With HSE06, we obtain for NaLi2Ga2O3(BO3) in Cmc21 a calculated energy gap of 4.17 eV. Calculations on LiZn<sub>2</sub>GaS<sub>4</sub> in Pmn2<sub>1</sub> with HSE06 yield a calculated energy gap of 3.86 eV. Calculations on Cu<sub>2</sub>MgAl<sub>3</sub>PS<sub>5</sub> in P-4 with HSE06 yield a calculated energy gap of 2.71 eV. Calculations on LiTa<sub>5</sub>O<sub>13</sub> in Pc with r²SCAN yield a calculated energy gap of 3.01 eV. With HSE06, we obtain for 4H-zinc(II) sulfide a calculated energy gap of 3.41 eV. Experimentally, ZnS (P63mc) has a band gap of 3.85 eV (4H). With G0W0 with spin-orbit coupling, we obtain for SeO2 in P42/mbc a calculated energy gap of 5.81 eV. With HSE06, we obtain for RbGeB<sub>3</sub>O<sub>7</sub> in Pna2<sub>1</sub> a calculated energy gap of 6.70 eV. Calculations on Cu<sub>15</sub>Mg<sub>8</sub>GaSi<sub>8</sub>Se<sub>24</sub>S<sub>8</sub> in P1 with r²SCANh yield a calculated energy gap of 1.93 eV. With evGW0, we obtain for ordered Ge<sub>0.125</sub>Si<sub>0.875</sub>C in P6<sub>3</sub>mc a calculated energy gap of 3.53 eV. Calculations on Ca<sub>3</sub>Zr<sub>5</sub>O<sub>13</sub> in P-1 with HSE06 yield a calculated energy gap of 5.61 eV. With r²SCAN, we obtain for Zr<sub>2</sub>CO<sub>2</sub> in P-3m1 a calculated energy gap of 1.04 eV. With HSE06, we obtain for pyrite-type silicon dioxide in Pa-3 a calculated energy gap of 6.46 eV. In experiments on SiO2 (hexagonal, P3121), the band gap is 8.9 eV (direct). Calculations on Ruddlesden-Popper distrontium titanate in I4/mmm with HSE06 yield a calculated energy gap of 3.57 eV. In the lab, it shows a band gap of 3.33 eV (Ruddlesden-Popper n=1 layered perovskite, tetragonal, powder, UV-Vis diffuse reflectance). Calculations on Y<sub>2</sub>O<sub>2</sub>Te (yttrium oxytelluride) in P-3m1 with HSE06 yield a calculated energy gap of 1.50 eV. With r²SCAN+rVV10, we obtain for Nd2B2C2TeSe in Aea2 (remark: 4f levels left out) a calculated energy gap of 0.00 eV. With HSE06, we obtain for KNaGa2O4 in P2221 a calculated energy gap of 4.60 eV. With r²SCAN, we obtain for α-gallium orthoarsenate a calculated energy gap of 4.13 eV. With r²SCAN, we obtain for ordered Ta<sub>7</sub>Te<sub>3.5</sub>Se<sub>9.5</sub> in R3 a calculated energy gap of 0.00 eV. Calculations on Pt<sub>8</sub>Sb in P-3m1 with r²SCAN yield a calculated energy gap of 0.00 eV. Calculations on BaSb<sub>2</sub>Te<sub>4</sub> in R-3m with HSE06 yield a calculated energy gap of 0.74 eV. Calculations on BeAl<sub>2</sub>SeS<sub>3</sub> in Pnma with HSE06+D3 yield a calculated energy gap of 3.18 eV. Calculations on Ag12Mg5PdSi6Se24 in C2 with HSEsol yield a calculated energy gap of 0.80 eV. Calculations on Li2HfGeO5 in P4/nmm with DD-RSH-CAM with spin-orbit coupling yield a calculated energy gap of 7.90 eV. With HSE06, we obtain for Ni<sub>2</sub>GeAs<sub>2</sub>TeO<sub>12</sub> in P312 a calculated energy gap of 4.44 eV. Calculations on NaTaTeO6 in P312 with HSE06 yield a calculated energy gap of 4.13 eV. Calculations on BaSr<sub>8</sub>CaSi<sub>4</sub>Se<sub>8</sub> in P2<sub>1</sub>/m with HSE06 yield a calculated energy gap of 1.61 eV. Calculations on ZrTi<sub>4</sub>N<sub>6</sub> in Cmcm with r²SCAN yield a calculated energy gap of 0.00 eV. Calculations on CuMgGaSe<sub>3</sub> in Cc with rev-vdW-DF2 yield a calculated energy gap of 0.35 eV. With r²SCAN, we obtain for Zr<sub>2</sub>GaN in P6<sub>3</sub>/mmc a calculated energy gap of 0.00 eV. With DD-r²SCANH with spin-orbit coupling, we obtain for Li2CdTiTe4 in I-42m a calculated energy gap of 1.64 eV. With DD-RSH-CAM with spin-orbit coupling, we obtain for VO(AsO<sub>4</sub>) (vanadyl arsenate) in P4/n a calculated energy gap of 5.09 eV. Calculations on CdBe<sub>3</sub>Se<sub>4</sub> in Pna2<sub>1</sub> with HSE06 yield a calculated energy gap of 3.70 eV.